Calculated properties

MgSn₂S₃ in P-3m1, trigonal was studied in DFT-PBEsol (remark: without LO-TO splitting), where its highest optical phonon frequency at Γ equals 272 cm-1.
Within DFT-PBEsol, Na₂LiTlCl₆ in Fm-3m, cubic (remark: without LO-TO splitting) is found to have a highest optical phonon frequency at Γ of 294 cm-1.
chromium disilicide in Fddd, orthorhombic (+3% biaxial strain in the (001) plane) was studied in GAM (remark: without LO-TO splitting), where its highest optical phonon frequency at Γ equals 568 cm-1. In the lab, CrSi2 (P6222) shows a highest zone-centre phonon of 456 cm⁻¹ (the highest Raman-active mode, at 295 K, by Raman spectroscopy, on a single crystal).
Within DFT-r2SCAN, MnPd₂Pb in Fm-3m, cubic (remark: without LO-TO splitting) is found to have a highest optical phonon frequency at Γ of 154 cm-1.
ZrIr₂In in Fm-3m, cubic was studied in DFT-PBEsol (remark: without LO-TO splitting), where its highest optical phonon frequency at Γ equals 188 cm-1.
Within rigid-ion Morse (force field), high-pressure clinoenstatite (MgSiO3) in C2/c (at 8 GPa) (remark: without LO-TO splitting) is found to have a highest optical phonon frequency at Γ of 972 cm-1. Experiment gives MgSiO3 (R-3) at ambient pressure a highest zone-centre phonon of 802 cm⁻¹ (powder, 293 K, Raman spectroscopy).
Within PET-MAD-S 1.6 (machine-learned potential), NaCaLaH₆ in P3, trigonal (remark: without LO-TO splitting) is found to have a highest optical phonon frequency at Γ of 1124 cm-1.
ZnBiI in Cmcm, orthorhombic was studied in PET-OMat-S+D3(BJ) (machine-learned potential) (remark: without LO-TO splitting), where its highest optical phonon frequency at Γ equals 191 cm-1.
Within vdW-DF3-opt2, CdSn in Pm-3m, cubic (remark: without LO-TO splitting) is found to have a highest optical phonon frequency at Γ of 86 cm-1.
BaTeSe₂ in P4mm, tetragonal (-2% biaxial strain in the (001) plane) was studied in DFT-PBEsol (remark: without LO-TO splitting), where its highest optical phonon frequency at Γ equals 147 cm-1.
ordered SnS₀.₂₅Se₀.₇₅ in Pmmm, orthorhombic (on the lattice of Pb4SSe3) was studied in PET-MAD-S 1.6 (machine-learned potential) (remark: without LO-TO splitting), where its highest optical phonon frequency at Γ equals 148 cm-1.
LaZnAl in Imm2, orthorhombic (+1% biaxial strain in the (001) plane) was studied in DFT-PBEsol (remark: without LO-TO splitting), where its highest optical phonon frequency at Γ equals 266 cm-1.
bismuth selenide bromide in P6₃mc, hexagonal was studied in PET-OMAD-S+D3(BJ) (machine-learned potential) (remark: without LO-TO splitting), where its highest optical phonon frequency at Γ equals 194 cm-1. As measured, BiSeBr (Pnma) has a highest zone-centre phonon of 180 cm⁻¹ (film, Raman).
Within DFT-r2SCAN, BaMg₄Ga₂Si in P4/mmm, tetragonal (remark: without LO-TO splitting) is found to have a highest optical phonon frequency at Γ of 282 cm-1.
TiRhNiAl in F-43m, cubic was studied in DFT-PBEsol (remark: without LO-TO splitting), where its highest optical phonon frequency at Γ equals 315 cm-1.
Al₄N₃P in P3m1, trigonal was studied in HSEsol (remark: without LO-TO splitting), where its highest optical phonon frequency at Γ equals 799 cm-1.
Within DFT-HSE06, Sr2LaRuO6 in P-1 (remark: not the ground state; without LO-TO splitting) is found to have a highest optical phonon frequency at Γ of 749 cm-1.
Within PET-MAD-S 1.6 (machine-learned potential), YPt₄Ag in F-43m, cubic (remark: without LO-TO splitting) is found to have a highest optical phonon frequency at Γ of 249 cm-1.
Within DFT-PBEsol, CaCuAl₄Ge₂ in R-3m, rhombohedral (remark: without LO-TO splitting) is found to have a highest optical phonon frequency at Γ of 310 cm-1.
ScGaN2 in P2/m was studied in DFT-r2SCAN (remark: without LO-TO splitting), where its highest optical phonon frequency at Γ equals 714 cm-1.
BaInBO3F2 in P63/m was studied in PET-MAD-S 1.6+D3(BJ) (machine-learned potential) (remark: without LO-TO splitting), where its highest optical phonon frequency at Γ equals 1276 cm-1.
Within DFT-r2SCAN, K₂CaMgP₂ in P-4m2, tetragonal (remark: without LO-TO splitting) is found to have a highest optical phonon frequency at Γ of 311 cm-1.
V4GaSnC2 in P-6m2 (on the lattice of V4GaGeC2) was studied in DFT-r2SCAN (remark: without LO-TO splitting), where its highest optical phonon frequency at Γ equals 714 cm-1.
AuCd-type MoPt (+2.4% shear strain between [010] and [001]) was studied in MEAM (force field) (remark: without LO-TO splitting), where its highest optical phonon frequency at Γ equals 338 cm-1.
Within DFT-PBEsol, Ir₂CuAl in Fm-3m, cubic (remark: without LO-TO splitting) is found to have a highest optical phonon frequency at Γ of 327 cm-1.
Hf₃S₃Se₂Te in P3m1, trigonal (+0.75% biaxial strain in the (0001) plane) was studied in r²SCAN+D3(BJ) (remark: without LO-TO splitting), where its highest optical phonon frequency at Γ equals 313 cm-1.
NbNi₂Cu in P4/mmm, tetragonal was studied in DFT-PBEsol (remark: without LO-TO splitting), where its highest optical phonon frequency at Γ equals 242 cm-1.
Within PET-OMat-S (machine-learned potential), CuFeSb in P4/nmm, tetragonal (remark: without LO-TO splitting) is found to have a highest optical phonon frequency at Γ of 237 cm-1.
Within DFT-r2SCAN, indium(II) selenide in Pnnm, orthorhombic (remark: without LO-TO splitting) is found to have a highest optical phonon frequency at Γ of 235 cm-1. Measurements on InSe (gamma (layered), R3m) find a highest zone-centre phonon of 227 cm⁻¹ (Raman).
AuZrAsO₅ in C2/c, monoclinic was studied in DFT-r2SCAN (remark: without LO-TO splitting), where its highest optical phonon frequency at Γ equals 915 cm-1.
MgNi2Ga in P4/mmm (on the lattice of MgPt2Ga) was studied in DFT-r2SCAN (remark: without LO-TO splitting), where its highest optical phonon frequency at Γ equals 272 cm-1.
Ni2GeO4 in Fd-3m (-1% biaxial strain in the (001) plane) was studied in PET-OMat-S (machine-learned potential) (remark: without LO-TO splitting), where its highest optical phonon frequency at Γ equals 717 cm-1.